According to r²SCAN+D3(BJ), K1 Pb2 Rb1 Sb2 (space group P4mm) has an enthalpy of formation of -0.35 eV per atom. According to DFT-LDA, Cd2 Mg2 S1 Se3 (space group P3m1) has an enthalpy of formation of -0.93 eV per atom. At the HSE06+D3(BJ) level, Se4 Sn2 Te2 Zr1 (space group P3m1) shows an enthalpy of formation of -0.66 eV per atom. According to r²SCAN+rVV10, As1 Ga2 In4 Sb5 (space group P3m1) (remark: doubtful: it includes the strain energy of another functional's geometry) has an enthalpy of formation of -0.20 eV per atom. At the SOGGA level, NiIn4 (space group Pm-3m) shows an enthalpy of formation of 0.02 eV per atom. According to GGA-PBEsol, Bi1 K3 Mg1 O6 Zn1 (space group C2) has an enthalpy of formation of -1.58 eV per atom. At the DFT-LDA level, CdMg4O5 (space group I-4m2) (remark: doubtful: it includes the strain energy of another functional's geometry) shows an enthalpy of formation of -2.60 eV per atom. At the r²SCAN+D3(BJ)-ATM level, titanite-type CaSi2O5 (space group C2/c) shows an enthalpy of formation of -3.17 eV per atom. Measurements on CaSi2O5 (P-1) find a formation enthalpy of -2483 kJ/mol (by high-temperature oxide melt calorimetry).